Simulation summary

- Ni₃Ba [R-3m], uniaxial strain ∥ [0001]: -2%: WC DOS within ~0.2 eV of EF 0.938 states/eV per atom, mean carrier speed at the Fermi energy 2.723 10⁵ m/s
- PbAuTeF [P4/nmm], pressurized to 6 GPa: r2SCAN meta-GGA lowest ω_opt(Γ) (< 0 if imaginary) -26.70 cm⁻¹
- AlB2-type WB₂ [P6/mmm]: HISS volume 8.6 Å^3/atom; vs experimental value: volume 8.03 Å³/atom (diffraction)
- ordered TlGaS₀.₅Se₁.₅ [R3m]: r2SCAN meta-GGA (remark: doubtful: it includes the strain energy of another functional's geometry) formation energy -0.42 eV per atom
- Ga₃AuPd₂Mg₃ [P-62m]: PET-OMat-S (machine-learned potential) incompressibility 79 GPa
- Bi₃Ba₂ [Immm], +2% (001) biaxial strain, out-of-plane dimension fixed: MACE-MPA-0 (machine-learned potential) (remark: without LO-TO splitting) maximum zone-center phonon frequency (no LO-TO splitting) 89 cm⁻¹
- ordered Cs₀.₅Rb₀.₂₅K₀.₂₅F [P2/m]: HSE12s incompressibility 26 GPa
- CuNb₂ [I4/mcm]: HSE06 hybrid DFT formation energy 0.15 eV per atom
- SnHgAgCuSe₂Te₂ [C2], (010) plane strained biaxially by +0.8%: PET-OMat-S (machine-learned potential) volume 30.2 Å^3/atom
- FePTe [P2₁/c]: N12 formation energy -0.52 eV per atom
- B₂CTe [I-42d]: M05 calculated energy gap 1.38 eV
- BiAu₂Ni₃ [P-6m2]: HSE06 hybrid DFT incompressibility 127 GPa
- InBiNa₂Te₄ [P2/m]: DFT-LDA (remark: doubtful: it includes the strain energy of another functional's geometry) formation energy -0.50 eV per atom
- WCd₂MgO₆ [R3]: HSE06 hybrid DFT calculated smallest direct gap 4.132 eV, directional harmonic mean hole mass ⟨1/mh*⟩⁻¹ 2.322 mₑ
- SrNa₂SiO₄ [I-42m]: GGA-PBEsol ΘD (elastic) 366.6 K
- WO₃ [P-42₁m], (001) plane strained biaxially by +1.5%: B3LYP calculated energy gap 3.37 eV; vs experimental value: unstrained WO3 (P21/c): band gap 2.6 eV (bulk)
- Y₆C₂NO₃ [C2/m], pressurized to 2 GPa: r2SCAN meta-GGA lowest ω_opt(Γ) (< 0 if imaginary) 142.6 cm⁻¹
- Ni₂HfLaGe₂ [P-3m1]: MACE-MPA-0 (machine-learned potential) incompressibility 109 GPa
- Al₃NiPtPdZr₃ [P-6]: r2SCAN+rVV10 (remark: doubtful: it includes the strain energy of another functional's geometry) formation energy -0.88 eV per atom
- Zr2TaNbGe2 [Immm], +3% biaxial strain in the (001) plane: GGA-PBEsol DOS within ~0.2 eV of EF 0.521 states/eV per atom, strain-induced change in total energy 31.79 meV atom⁻¹, mean in-plane stress σ∥ (positive = tensile) 8.664 GPa
- ZnCd₆S₂Se₅ [R3m]: GGA-PBEsol formation energy -0.59 eV per atom
- SnCdMg₂S₄ [R3m], constrained to the Mg₂CdZnS₄ lattice: HSE06 hybrid DFT calculated energy gap 1.17 eV
- AlHgAsSe [R3m]: PBEsol+D3(BJ) ΘD (elastic) 222.3 K
- SrCaS2 [R-3m], +2% biaxial strain in the (10-10) plane: SCAN+rVV10 calculated energy gap 2.75 eV